Compound & Symmetry & System & Method & Remark & Result & observed \\
\hline
Zn$_{2}$SrCs$_{2}$S$_{4}$ & #12 & - & PBEsol & - & formation enthalpy -1.3 eV atom⁻¹ & - \\
Mg2Ag3Cd3 & P-6m2 & +1.6% uniaxial strain along [1-100] & LDA & - & density of states within about 0.2 eV of the Fermi energy 0.309 states/eV per atom & - \\
NbMn$_{2}$B$_{4}$ & #71 & - & r2SCAN & - & net magnetization 0.6 μB per atom & - \\
InCuPd$_{2}$ & #123 & +2% (110) biaxial strain & WC & - & density of states within about 0.2 eV of the Fermi energy 0.225 states/eV per atom; average Fermi velocity 5.716 10⁵ m/s & - \\
YAg$_{2}$AsO$_{4}$ & #10 & in the Na$_{2}$YAsO$_{4}$ lattice & r2SCAN & - & mean NN distance 2.236 Å; avg. NN distance at the Ag site (6 neighbors) 2.507 Å & - \\
Al$_{2}$AgS$_{4}$ & #111 & +0.5% (001) biaxial strain & HSE06 & - & calculated band-gap energy 0.0 eV & - \\
FeCr$_{3}$Ta$_{2}$ & #166 & - & r2SCAN & - & cell length a 4.794 Å; c-axis lattice parameter 12.26 Å; ρ 11.71 g/cm3; mean NN distance 2.550 Å & - \\
GaHg$_{2}$CuSe$_{3}$S & #9 & - & M06-SX & doubtful: it includes the strain energy of another functional's geometry & total energy with respect to the Cm configuration with 67% unlike-atom pairs -6.012 meV per atom & - \\
SnNi$_{6}$Sr$_{2}$ & #12 & under uniaxial strain of +1% in the [100] direction & r2SCAN & - & density of states within about 0.2 eV of the Fermi energy 0.861 states/eV per atom; strain energy 0.297 meV per atom; tension-positive uniaxial stress 0.349 GPa & - \\
MnFe4Pt3Co4 & Pmmm & - & PBEsol+SOC & - & density of states within about 0.4 eV of the Fermi energy 1.030 states/eV per atom; largest on-site spin moment 3.359 μB; largest single-atom μ$_{orb}$ (magnitude) 0.086 μB & - \\
InNi$_{5}$P & #123 & - & r²SCAN+rVV10 & - & formation enthalpy -0.3 eV atom⁻¹ & - \\
WSe$_{2}$ & #187 & external pressure of 4 GPa & r²SCAN+D3(BJ) & - & hole effective mass (harmonic mean over directions) 0.999 m_0 & WSe2 (monolayer, P63/mmc): hole mass 0.45 m_e (monolayer, temperature dependence of Shubnikov-de Haas oscillation amplitude) \\
LiVPtZn & F-43m & - & N12 & - & formation enthalpy -0.3 eV atom⁻¹ & - \\
Ta$_{2}$BaAs$_{2}$O$_{11}$ & #166 & [1$\bar{1}$00]–[11$\bar{2}$0] shear strain: +1.5% & PBEsol & - & strain energy 0.539 meV per atom; σ$_{shear}$ 0.809 GPa & - \\
AuK$_{2}$Rb$_{2}$Br$_{2}$Cl & #10 & +1.2% (001) biaxial strain & r2SCAN & - & mean atomic volume 38 A^3/atom & - \\
BaLuCuS2Se & Cmcm & - & vdW-DF2 & - & calculated minimum direct energy gap 1.298 eV & - \\
HfTiO4 & Cmmm & on the lattice of HfGeO4 & BEEF-vdW & - & calculated band-gap energy 2.2 eV & HfTiO4 (orthorhombic, Pbcn): optical gap 3.42 eV (film, annealed, indirect allowed transition, XPS Hf:Ti 0.38:0.62, optical absorption) \\
Be$_{3}$Pb$_{3}$S$_{2}$Se$_{4}$ & #8 & +1.5% strain along the [010] axis, no transverse cell relaxation & HSE06 & - & onset energy of strong light absorption (abs. coeff. 10/μm) 2.558 eV; n at 193 nm 1.952; imaginary part of the refractive index at 193 nm 2.051 & - \\
RuCu2 & Cmcm & - & r²SCAN-L & - & density of states within about 0.2 eV of the Fermi energy 1.024 states/eV per atom & - \\
ZnSe & #186 & in the ZnS lattice & LC-ωPBE & - & calculated band-gap energy 7.7 eV & ZnSe (F-43m): band gap 2.7 eV (p-type) \\
Rb$_{2}$MoF$_{6}$ & P$\bar{3}$m1, trigonal & - & PBEsol & - & density of states within about 0.2 eV of the Fermi energy 0.870 states/eV per atom; spin polarization around the Fermi energy 100 %; largest on-site spin moment 1.667 μB & - \\
Pt$_{2}$Nb$_{3}$Ti$_{3}$ & #155 & - & r2SCAN & - & formation enthalpy -0.6 eV atom⁻¹ & - \\
Au$_{2}$Ti & #139 & -1.5% (110) biaxial strain & MACE-MPA-0 (machine-learned potential) & - & mean atomic volume 17 A^3/atom & unstrained Au2Ti (I4/mmm): volume 16.74 Å³/atom (diffraction) \\
CaOF & #12 & +1.2% (001) biaxial strain & LDA & doubtful & hole effective mass (harmonic mean over directions) 7.131 m_0 & - \\